First-principles data

## hexagonal Zr3Al3C5 in P63/mmc, No. 194, (0001) biaxial strain, ε = +2%
PBEsol results
atomic volume: 12.4 A^3/atom

## trigonal Zn3SeTe2 in P-3m1, No. 164
PBEsol results
atomic volume: 21.2 A^3/atom

## trigonal YScGaN3 in P3m1, No. 156
PET-OMat-S (machine-learned potential) results
atomic volume: 12.0 A^3/atom

## WMoO4 in P-6m2, at 4 GPa
rev-vdW-DF2 results
atomic volume: 10.9 A^3/atom

## Ca4PSbO in I4mm
PBEsol results
atomic volume: 23.2 A^3/atom

## cubic CuCo5Se8 in F-43m, No. 216
PBEsol results
atomic volume: 16.7 A^3/atom

## In3Ga3S2Se4 in Cm, -3% uniaxial strain along [100]
rev-vdW-DF2 results
atomic volume: 25.9 A^3/atom

## PtPd2Cd in C2/m, +0.75% biaxial strain in the (100) plane
PET-MAD-S 1.6 (machine-learned potential) results
atomic volume: 16.1 A^3/atom

## tetragonal ordered Hf0.25Ti0.25Zr0.5O2 in I-42m, No. 121
r2SCAN results
atomic volume: 11.0 A^3/atom

## Ti2CdPb in Pmmm, -1.5% biaxial strain in the (001) plane
PET-OMAD-S (machine-learned potential) results
atomic volume: 18.7 A^3/atom

## trigonal ordered Mg0.75Hg0.25Se0.25S0.25Te0.5 in P3m1, No. 156
PBEsol results
atomic volume: 29.0 A^3/atom

## SrTiO3 in P4mm
PBE results
atomic volume: 12.3 A^3/atom
experiment: SrTiO3 (Pm-3m): volume 11.91 Å³/atom (diffraction)

## rhombohedral AlSb in R-3m, No. 166
PBE results
remark: doubtful: the k-mesh, or the interpolation on it, may be too coarse
atomic volume: 23.1 A^3/atom
experiment: AlSb (F-43m): volume 28.86 Å³/atom (diffraction)

## hexagonal WZrS4 in P-6m2, No. 187
PBE+D3(BJ) results
atomic volume: 19.3 A^3/atom

## hexagonal Ga2AlN3 in P63mc, No. 186
r2SCAN results
atomic volume: 11.3 A^3/atom

## monoclinic OsIrS4 in P2/m, No. 10, at a pressure of 1.5 GPa
rVV10 results
atomic volume: 17.9 A^3/atom